| compound | symmetry | case | theory | theoretical direct band gap [eV] | measured |
|---|---|---|---|---|---|
| PbGe$_3$Te$_4$ | Cm | - | GGA-PBEsol | 0.619 | - |
| Ga4Te2SeS | P3m1 | - | PBE0 | 1.798 | - |
| Pb$_3$SeTe$_2$ | P$\bar{3}$m1 | - | HSE06 | 0.981 | - |
| CaH$_2$O$_2$ | P$\bar{3}$m1 | +4.5% (0001) biaxial strain, out-of-plane dimension fixed | HSE06 | 5.504 | - |
| Ga2PAs | P3m1 | -1% biaxial strain in the (10-10) plane | GW (G0W0@PBE) | 1.488 | GaP0.5As0.5 (alloy, F-43m): smallest direct gap 2.04 eV (polycrystal, 1e+17 carriers per cm³, 300 K, electroreflectance) |
| stishovite (SiO2) | P42/mnm | - | LDA | 5.691 | optical gap 8.75 eV (single crystal, 290 K, optical absorption threshold) |
| La2Ti2O7 | Cmc21 | +3.6% shear strain between [010] and [100] | GGA-PBE | 2.976 | unstrained La2Ti2O7 (layered perovskite, P21): band gap 4.05 eV (powder, UV-Vis diffuse reflectance) |
| CaNa$_2$OF$_2$ | P4/mmm | (001) biaxial strain, ε = +1% | GGA-PBE | 2.155 | - |
| WSnO$_5$ | I4mm | at 10 GPa | r²SCAN | 2.953 | - |
| Al$_3$InO$_6$ | R3 | - | optB88-vdW | 3.615 | - |
| α-PbO2-type SnO$_2$ | Pbcn | at 6 GPa | B3LYP | 3.707 | SnO2 (Pbcn): band gap 3.74 eV (film, optical transmission) |
| NbLaO$_4$ | P$\bar{4}$m2 | at the lattice parameters of YNbO$_4$ | AM05 | 1.321 | NbLaO4 (C2/c): optical gap 4.35 eV (from a fit that allows for excitons, at an unstated temperature, by diffuse reflectance, on a powder) |
| ZrTiPb$_2$O$_6$ | P4/mmm | at 4.5 GPa | GGA-PBEsol | 1.602 | - |
| 4H-SiC | - | +2% uniaxial strain parallel to [11$\bar{2}$0] | GW (G0W0@PBE) | 4.244 | unstrained SiC (3C, F-43m): smallest direct gap 6.0 eV (298 K) |
| cubic AlLaO$_3$ | - | - | HSE06@PBE | 5.314 | AlLaO3 (R-3c): band gap 5.6 eV (single crystal, optical measurement) |
| GeSi$_9$ | I$\bar{4}$m2 | at the lattice parameters of SnSi$_9$ | GGA-PBE | 0.606 | - |
| GaInCu$_2$O$_4$ | P$\bar{3}$m1 | (0001) biaxial strain, ε = -1.2% | GGA-PBE | 0.880 | - |
| GaInZn$_3$O$_6$ | R3m | at 12 GPa | WC | 1.282 | - |
| BVO$_4$ | I$\bar{4}$ | +1.6% uniaxial strain parallel to [110] | GW (G0W0@PBE) | 5.263 | - |
| B3As2Sb | P3m1 | -2.4% uniaxial strain along [0001], other dimensions held | HSE06@PBE | 2.204 | - |
| TiSnPb$_2$O$_6$ | P4mm | - | B3LYP | 3.859 | - |
| Ca₂AsBr | P6̄m2, #187 | - | GGA-PBEsol | 1.223 | - |
| Al$_2$InSb$_3$ | P3m1 | - | GW (G0W0@LDA) | 1.073 | - |
| MgS | P6$_3$mc | - | PBE0 | 5.111 | - |